SevenNet-l3i5 (machine-learned potential) gives Mo1 Rh1 Zr2 in P4/mmm, #123 a formation energy of -0.47 eV/atom.
GGA-PBEsol gives ordered MgS₀.₂Te₀.₈ in R3m, #160 an elastic constant C13 of 26.93 GPa, an elastic constant C33 of 65.54 GPa, an elastic constant C44 of 10.10 GPa, a Poisson's ratio (Hill average) of 0.357, a longitudinal speed of sound in a polycrystal of 3.927 km/s and a transverse speed of sound in a polycrystal of 1.853 km/s.
rev-vdW-DF2 gives high-temperature tetragonal NbPO₅ (+1.6% biaxial strain in the (100) plane, other dimensions held) a calculated smallest direct gap of 3.531 eV.
HSE06+D3(BJ) predicts that S1 Se5 Ti1 Zr2 in Cm, #8 (at 2 GPa) has a calculated band gap of 0.17 eV.
HSE predicts that Cd1 Ga2 O4 in P-42m, #111 has a volume of 14.2 Å³/atom.
HSE predicts that Ba1 Li2 Mg1 O8 V2 in P-3, #147 has a calculated band gap of 5.65 eV.
r²SCAN predicts that Cu2 Te3 Zr1 in C2/m, #12 (remark: doubtful: the gap is so narrow that the bands may be crossed or inverted) has a calculated smallest direct gap of 0.249 eV.
GGA-PBEsol gives Ag1 Ba1 Cu1 Sr1 in F-43m, #216 an elastic Debye temperature of 176.8 K.
HSE predicts that Be3 Fe1 in P4/mmm, #123 (+1.6% uniaxial strain along [110]) (remark: not the ground state; doubtful: it relaxed to a cell whose proportions differ from the given one's by over 8%) has a calculated band gap of 0.00 eV.
PET-OMAD-S (machine-learned potential) gives epsilon-Ni₃N (+1.2% biaxial strain in the (10-10) plane) a lowest optical phonon at the zone centre (negative if imaginary) of 150.1 cm⁻¹.
evGW0@r2SCAN predicts that Ga2AlAs3 in I-4m2 (on the lattice of Ga2AlP3) has a calculated smallest direct gap of 2.148 eV.
PBEsol+SOC gives La2 Mg1 N1 Tl1 in P4/mmm, #123 a density of states within about 0.2 eV of the Fermi level of 0.389 states/eV per atom.
MACE-MPA-0 (machine-learned potential) gives HfSn3Zr4N2 in Fmmm a shear modulus (Hill average) of 36.55 GPa, a Young's modulus (Hill average) of 96.60 GPa, a Poisson's ratio (Hill average) of 0.322, a longitudinal speed of sound in a polycrystal of 4.252 km/s, a transverse speed of sound in a polycrystal of 2.181 km/s and an elastic Debye temperature of 267.7 K.
When Co1 Cu2 O2 S2 Sr2 (I4/mmm) is measured, the volume is 15.68 Å³/atom (diffraction). MACE-MPA-0 (machine-learned potential) predicts that Co1 Cu2 O2 S2 Sr2 in I4/mmm, #139 (remark: doubtful: it relaxed to a cell whose proportions differ from the given one's by over 8%) has a volume of 16.0 Å³/atom.
MACE-MPA-0 (machine-learned potential) predicts that Ba1 Pt1 Sb2 in P2/m, #10 has a shear modulus (Hill average) of 19.43 GPa, a Young's modulus (Hill average) of 50.35 GPa, a Poisson's ratio (Hill average) of 0.295, a longitudinal speed of sound in a polycrystal of 2.938 km/s, a transverse speed of sound in a polycrystal of 1.583 km/s and an elastic Debye temperature of 167.8 K.
SevenNet-0 (machine-learned potential) gives CuScAl4O8 in R3m (remark: without LO-TO splitting) a highest zone-center phonon of 739 cm-1.
GGA-PBEsol predicts that Cu2 Nb1 Ti1 in P4/mmm, #123 has a resistivity at 300 K of 20.3 μΩ cm.
r²SCAN predicts that C1 Ga1 Zr3 in Pm-3m, #221 has a density of 6.484 g/cm³, a mean distance to the nearest neighbour of 2.435 Å, a lattice constant a of 4.498 Å and a mean distance from the Ga site to its 12 nearest neighbours of 3.181 Å.
GGA-PBEsol predicts that Al3 Cu1 Li1 Ni1 Y3 in P-6, #174 has a resistivity at 300 K of 54.9 μΩ cm.
MACE-MPA-0 (machine-learned potential) gives Ir1 Ru2 in Immm, #71 a volume of 14.2 Å³/atom.
optB88-vdW gives Ag1 Au4 Ba2 Sb3 in P-4m2, #115 (remark: doubtful: it includes the strain energy of another functional's geometry) a formation energy of -0.56 eV/atom.
r²SCAN predicts that Ag1 F2 K1 in P6₃/mmc, #194 (+3% biaxial strain in the (11-20) plane) (remark: without LO-TO splitting) has a highest zone-center phonon of 341 cm-1.
GGA-PBEsol gives Al2 As1 Cu1 Se2 in I-4m2, #119 a hole mass (harmonic mean over directions) of 0.306 m_e, a shear modulus (Hill average) of 31.72 GPa, a Young's modulus (Hill average) of 83.12 GPa, an elastic constant C11 of 126.2 GPa and an elastic constant C12 of 35.51 GPa.
GGA-PBEsol predicts that C3 Si2 Zr1 in Imm2, #44 (+3% uniaxial strain along [010]) (remark: without LO-TO splitting) has a highest zone-center phonon of 790 cm-1.
r²SCAN predicts that Al2 La1 Si2 Y1 in P-3m1, #164 (on the lattice of CaLaAl2Si2) has a resistivity at 300 K of 28.8 μΩ cm.
evGW0@r2SCAN gives As2 Ge1 Rb2 in Ibam, #72 a calculated band gap of 1.94 eV.
HISS predicts that Mg1 Sc1 Sn2 in P4/mmm, #123 has a density of states within about 0.2 eV of the Fermi level of 0.437 states/eV per atom.
GGA-PBEsol predicts that Ge1 La2 Ru2 Si1 in P4mm, #99 has a volume of 21.1 Å³/atom.
r²SCAN gives Lu1 O3 in Cmcm, #63 (+2% biaxial strain in the (001) plane) a longest distance from Lu to its first shell of neighbours of 2.199 Å and a strain normal to the (001) plane of -1.396 %.
GGA-PBEsol predicts that Be1 S2 Se1 Zn2 in P3m1, #156 has a lowest optical phonon at the zone centre (negative if imaginary) of 55.04 cm⁻¹, a mean electronic relative permittivity of 6.240 and a long-wavelength refractive index (mean over directions) of 2.498.
GGA-PBEsol gives Ag2 Al2 S1 Se2 Te1 in C2, #5 (-0.5% biaxial strain in the (001) plane) a calculated band gap of 1.18 eV.
GGA-PBEsol gives Au3 Br6 Cs1 K2 in C2/m, #12 a highest zone-centre vibration of the computed cell of 254.8 cm⁻¹ and an energy of mixing from KAuBr2 and CsAuBr2 in the R-3m structure of 1.364 meV/atom.